Simulation summary

Formula, Space group, System, Method, Remark, Volume [Å³ per atom], expt.
Zr3MoC4, "R-3m, No. 166", -, BEEF-vdW, -, 12.3, -
ordered Sr0.5Ca0.5AuF4, "I422, No. 97", -, SevenNet-0 (machine-learned potential), -, 15.7, -
Zr6C3N2, "C2/m, No. 12", -, MACE-MPA-0 (machine-learned potential), -, 13.9, -
Pt5AgSi, P4/mmm, -, LDA+SOC, -, 15.1, -
COTe, "R3m, No. 160", at 1 GPa, rVV10, -, 23.9, -
AgCu2BiSe4, "I-42m, No. 121", -, SevenNet-l3i5 (machine-learned potential), -, 25.6, -
V7Cu, I4/mmm, -, OFR2, -, 12.9, -
PdCo6, C2/m, -, EAM (force field), -, 11.8, -
In6PAs5, C222, +2% biaxial strain in the (100) plane, GGA-PBEsol, -, 28.0, -
AgCuCl6, R-3, -, vdW-DF3-opt2, -, 21.4, -
Pb4SnS2Se3, R-3m, -, GGA-PBEsol, -, 26.9, -
Ta3Ti4, "I4/mmm, No. 139", -, MACE-MPA-0 (machine-learned potential), doubtful: it relaxed to a cell whose proportions differ from the given one's by over 8%, 17.4, -
ScAgSe2, C2/m, -, HSE, -, 23.9, -
FeSi2, "Fm-3m, No. 225", "biaxial ε∥ = +1.5%, (111) plane", GGA-PBEsol, -, 13.0, unstrained FeSi2 (P4/mmm): volume = 12.47 Å³/atom (diffraction)
Sc3As2Se, "C2/c, No. 15", -, GGA-PBEsol, -, 19.8, -
Ta2VWN4, "P3m1, No. 156", "biaxial ε∥ = -1.2%, (0001) plane", GGA-PBEsol, -, 9.7, -
AuCuZn2, Pmmn, -2.4% biaxial strain in the (001) plane, HSEsol, -, 13.7, unstrained AuCuZn2 (Fm-3m): volume = 14.26 Å³/atom (diffraction)
R-phase NiTi, "P-3, No. 147", "biaxial ε∥ = -1%, (0001) plane", HSE, -, 13.3, unstrained NiTi (P-3): volume = 13.66 Å³/atom (diffraction)
CuMnO2, P-1, -2% biaxial strain in the (001) plane, r²SCAN, -, 11.1, unstrained CuMnO2 (C2/m): volume = 11.38 Å³/atom (diffraction)
InSbSeTe2, R3m, at 2 GPa, rev-vdW-DF2, -, 28.6, -
C12H16CdN2Se8, "C2/m, No. 12", -, r2SCAN+D3(BJ)-ATM, -, 15.1, -
Pt4Ni3, "R3, No. 146", NM calculation, r²SCAN, -, 13.4, -
MnCo2Pd8, "C2/m, No. 12", -, GGA-PBEsol, -, 13.8, -
Mo2RhNi, "Pmmn, No. 59", "biaxial ε∥ = +2.25%, (001) plane", r²SCAN, -, 14.1, -